Q: What does DFT-r2SCAN give for cubic SrTlO3 (space group Pm-3m)?
A: The E_form is -1.42 eV per atom.

Task: estimate the DFT-PBEsol result for orthorhombic Ba3Si2Ge2 (space group Immm).
Answer: lowest optical-branch frequency at the BZ center (negative for an imaginary mode) 48.50 cm^-1

Q: What does MACE-MPA-0 (machine-learned potential) give for RuO2 (space group P42/mnm)?
A: The mean atomic volume is 11.0 A^3/atom.
In experiments on it, the volume is 10.46 Å³/atom (diffraction).

Q: What does DFT-PBEsol give for tetragonal Fe5RhPt2 (space group I4/mmm) ((001) plane strained biaxially by +2%)?
A: The average in-plane stress (tensile positive) is 2.997 GPa.

Q: What does mBJ give for tetragonal silver gallium ditelluride (AgGaTe2) (space group P-4m2)?
A: The calculated E_gap is 0.49 eV.
In the lab, AgGaTe2 (I-42d) shows a band gap of 1.15 eV.

Task: estimate the DFT-r2SCAN result for tetragonal Sc3Cd2In (space group P4/mmm).
Answer: bulk modulus 74 GPa

Q: What does DFT-r2SCAN give for tetragonal NaBiSn2O6 (space group P4/mmm) (remark: doubtful)?
A: The electron band mass is 0.42 mₑ.

Task: estimate the r2SCAN+rVV10 result for trigonal MoSnO2 (space group P3m1).
Answer: lattice constant a 2.924 Å, c lattice constant 7.194 Å, volumetric mass density 7.691 g cm⁻³ and average nearest-neighbor distance 2.152 Å

Q: What does DFT (LDA) give for triclinic ordered RhAl0.5In0.5O4 (space group P-1) (remark: doubtful: it includes the strain energy of another functional's geometry)?
A: The E_form is -1.64 eV per atom.

Task: estimate the SevenNet-0 (machine-learned potential) result for Ti2Zr2O (space group P4/mmm).
Answer: E_form -1.13 eV per atom

Q: What does DFT (LDA) give for cubic triiron aluminide (Fe3Al) (space group Fm-3m) ((111) plane strained biaxially by +2%)?
A: The mean atomic volume is 11.1 A^3/atom.

Task: estimate the PET-OMat-S+D3(BJ) (machine-learned potential) result for trigonal SnZrVS6 (space group P3m1) (remark: without LO-TO splitting).
Answer: highest optical phonon frequency at Γ 374 cm^-1